crystal & space group & theory & remark & result & experimental value \\
\hline
MgSrH4 & Cmc2_1 & DFT (r2SCAN) & - & computed bandgap energy 3.2 eV & - \\
Ni2CeKP2 & P-3m1 & DFT (PBEsol) & - & bulk resistivity at room temperature 25 μΩ·cm & - \\
AgLa3SiS7 & P6_3 & DFT (r2SCAN) & - & hydrostatic piezoelectric coefficient dh 2.3 pC/N; minimum principal piezoelectric strain coefficient for a field along the polar axis -4.8 pC/N; largest shear component of the piezoelectric tensor dij 10.7 pC/N; maximum thickness-shear electromechanical coupling coefficient k² 1.9 % & - \\
MgIr2 & P63/mmc & a learned potential, quasi-harmonic to first order, on a structure that the potential relaxed and DFT didn't & - & thermal expansion coefficient along the c axis at 300 K from a machine-learned potential 6.8 ppm/°C & - \\
NbYN2 & P6_3/mmc & r2SCAN+rVV10 & - & total magnetic moment per atom 0.0 μB per atom & - \\
Zr3Nb2Si3N & P63/mcm & PBEsol, quasi-harmonic to first order & - & average linear thermal expansion coefficient at 300 K (PBEsol) 6.5 ppm/°C; average linear thermal expansion coefficient from 300 to 1000 K calculated with PBEsol 7.2 ppm/°C; GGA-PBEsol mean Grüneisen coefficient at 300 K 1.55; PBEsol temperature derivative of pressure at constant volume at 300 K 3.62 MPa/K & - \\
AlCo2Sc & Fm-3m & r2SCAN, for the best-conducting or the mean polarisation & above a zero of ε1 at 1.13 eV that is too damped to count & lowest plasmon energy for the most conductive or the average polarisation 16.05 eV & - \\
NaGe2N3 & Cmc2_1 & DFT (r2SCAN) & - & cell volume per atom 12 Å^3/atom & - \\
Rb2P3 & Fmmm & DFT (r2SCAN) & - & highest hole effective mass in any crystal direction 1.70 m_e; energy separation to the next band at the valence band maximum 0.87 eV; electron Fermi surface complexity factor 1.3 & - \\
La3Ba2P3H4 & I4/mmm & DFT (r2SCAN) & - & computed Kane parameter Ep for the transition across the lowest direct bandgap 0.44 eV & - \\
SnLiRbO2 & C2/m & DFT (r2SCAN) & - & highest hole effective mass in any crystal direction 4.15 m_e; energy separation to the next band at the valence band maximum 0.43 eV; smallest vertical gap to the next band up among states near the conduction band edge 0.97 eV; smallest energy separation to the next band among states near the valence band maximum 0.11 eV; r²SCAN mean in-plane hole mass 3.10 m_e & - \\
h-InYO3 & - & DFT (r2SCAN) & - & computed Eg (direct) 2.86 eV & - \\
TiO2 & Pnnm & DFT (r2SCAN) & - & cell volume per atom 12 Å^3/atom & TiO2 (P42/mnm): volume = 10.41 Å³/atom (diffraction) \\
CdP2 & Pna21 & r2SCAN with independent particles and r2SCAN's gap, at long wavelengths & - & independent-particle birefringence Δn in the long-wavelength limit 0.089; static refractive index in the independent-particle approximation 3.03 & CdP2 (P43212): refractive index = 3.281 (single crystal, at 632.8 nm, along c, 293 K) \\
Rh2LiSb & Fm-3m & PBEsol, Reuss's bound at 300 K & - & Reuss lower bound on the bulk modulus at T = 300 K from GGA-PBEsol 162.4 GPa & - \\
Zn3Pd2Na & P6/mmm & DFT (PBE) & - & total magnetic moment per atom 0.0 μB per atom & - \\